cubic SiI$_{4}$ (space group Pa$\bar{3}$) by B3LYP (remark: it relaxed far from the starting structure) → lattice constant a 20.001 Å; vs measured: a = 11.99 Å (cubic, X-ray diffraction)
beta-SnAg$_{8}$Se$_{6}$ by r2SCAN+D4 (remark: it relaxed far from the starting structure) → lattice constant a 8.001 Å, lattice constant b 7.787 Å, lattice constant c 10.946 Å; vs measured: a = 11.07 Å (β', 298 K, on the paper's own axes)
sylvanite (AuAgTe$_{4}$) by r2SCAN0 → elastic constant C33 78.9 GPa, elastic constant C44 14.9 GPa, elastic constant C66 23.6 GPa
cubic Al$_{2}$Fe$_{3}$Si$_{3}$O$_{12}$ (space group Ia$\bar{3}$d) by r²SCAN → calculated least direct gap 0.85 eV
monoclinic Zn$_{2}$MoO$_{7}$Se (space group P2$_{1}$) by optB86b-vdW → formation energy -1.6 eV per atom
c-BN by optB88-vdW → elastic constant C33 782 GPa, elastic constant C44 442 GPa, elastic constant C66 442 GPa; vs measured: C44 480 GPa
monoclinic VAg$_{3}$O$_{4}$ (space group C2/c) by SCAN → calculated band gap 1.1 eV
Rb3Ta2AsS11 (space group Cc), on the r2SCAN+rVV10 structure by r2SCAN0 → calculated band gap 3.6 eV; vs measured: optical gap 2.21 eV (powder, electronic absorption spectroscopy)
ilmenite TiFeO$_{3}$ by HSEsol → spin moment of Fe 3.41 μB; vs measured: ordered moment 4 μB (ilmenite, for Fe)
Ca3Cr2Si3O12 (space group Ia-3d) by vdW-DF3-opt2 → formation energy -3.0 eV per atom; vs measured: formation enthalpy -6034.6 kJ/mol (uvarovite, 298 K)
orthorhombic In$_{4}$Te$_{3}$ (space group Pnnm), geometry from r2SCAN plus rVV10 nonlocal correlation by HISS → calculated band gap 0.6 eV; vs measured: band gap 0.48 eV (In4Se3 type, orthorhombic, direct)
orthorhombic MnBaF$_{4}$ (space group Cmc2$_{1}$) by optB88-vdW → formation energy -3.3 eV per atom
orthorhombic PbFeO$_{4}$B (space group Pnma) by r2SCANh → spin moment of Fe 3.94 μB
TaNi3 (space group P21/m) by vdW-DF-cx → formation energy -0.4 eV per atom
hexagonal TaB$_{2}$ by r2SCAN-L → lattice constant a 3.090 Å, lattice constant c 3.334 Å; vs measured: a = 3.098, c = 3.241 Å (AlB2 type)
monoclinic InKSe$_{2}$ (space group C2/c) by r²SCAN → lattice constant a 11.541 Å, lattice constant b 11.543 Å, lattice constant c 15.666 Å, cell angle β 99.50 degrees
tetragonal La$_{2}$O$_{2}$Te (space group I4/mmm), geometry optimized with r2SCAN by HSE06 with spin-orbit coupling → calculated band gap 2.6 eV
tetragonal CeC2 (space group I4/mmm) by vdW-DF3-opt2 → formation energy -0.2 eV per atom; vs measured: formation enthalpy -97.1 kJ/mol (tetragonal, 298 K)
cubic VN by PBE0 → calculated band gap 2.1 eV; vs measured: band gap 0 eV (NaCl type, a metal, no gap)
eskolaite (Cr$_{2}$O$_{3}$) by MS2 → isotropic shear modulus 117 GPa, isotropic Young's modulus 301 GPa, isotropic Poisson's ratio 0.284, elastic constant C11 362 GPa, elastic constant C12 149 GPa, elastic constant C13 178 GPa; vs measured: shear modulus 129 GPa, Young's modulus 276 GPa (possibly elevated), Poisson's ratio 0.266 (isotropic average of measured elastic constants), C11 374 GPa (single crystal), C12 148 GPa (eskolaite, 298 K), C13 175 GPa (eskolaite, 298 K)
B1 LaP by r2SCAN+rVV10 → formation energy -1.8 eV per atom; vs measured: formation enthalpy -72.2 kcal/mol (NaCl type)
Be (space group P63/mmc) by optB88-vdW → bulk modulus 121 GPa; vs measured: bulk modulus 114 GPa (isotropic)
β-FeB by r2SCAN+rVV10 → volume 8 Å³ per atom; vs measured: volume 8.23 Å³/atom (300 K, diffraction)
rock-salt HfN (space group Fm$\bar{3}$m) by GGA-PBE → formation energy -1.7 eV per atom; vs measured: formation enthalpy -374 kJ/mol (298 K)
cubic SnNb$_{3}$ by rev-vdW-DF2 → magnetic moment 0.0 μB per atom
marcasite-type RuAs2 (space group Pnnm) by BEEF-vdW → volume 17 Å³ per atom; vs measured: volume 16.61 Å³/atom (diffraction)
orthorhombic CsGeB$_{3}$O$_{7}$ (space group Pna2$_{1}$) by r2SCAN+rVV10 → volume 13 Å³ per atom; vs measured: volume 13.69 Å³/atom (293 K, diffraction)
Fe3P (space group I-4) by revPBE+D3 → spin moment of Fe 2.12 μB; vs measured: ordered moment 1.25 μB (for Fe, neutron diffraction)
half-Heusler SnNiZr (space group F$\bar{4}$3m) by r2SCAN+rVV10 → calculated band gap 0.6 eV; vs measured: band gap 0.46 eV (activation of high-temperature resistivity)
monoclinic W$_{2}$LuKO$_{8}$ by DFT-LDA → highest phonon at Γ with LO-TO splitting 941 cm⁻¹
hambergite (Be$_{2}$BO$_{4}$H) by RPBE → electronic permittivity 2.55
Ni$_{3}$B$_{2}$O$_{6}$ kotoite by B3LYP → calculated band gap 4.6 eV